Crystal & Space group & measured & Method & Result \\
\hline
In & Pm-3m, cubic & - & r2SCAN & DOS within ~0.2 eV of E$_{F}$ 0.513 states/eV per atom; mean magnitude of the group velocity on the Fermi surface 14.20 10⁵ m/s \\
LiZnN & P-43m, cubic & LiZnN (F-43m): band gap 1.98 eV (photoacoustic spectroscopy) & HSE06 & calculated energy band gap 1.9 eV \\
In$_{2}$Al$_{3}$NP$_{4}$ & Cm, monoclinic & - & HSE06@PBE & calculated smallest valence-to-conduction band gap at the same k-point 1.487 eV \\
MnCoNiPb & F-43m & - & SevenNet-l3i5 (machine-learned potential) & bulk elastic modulus 126 GPa \\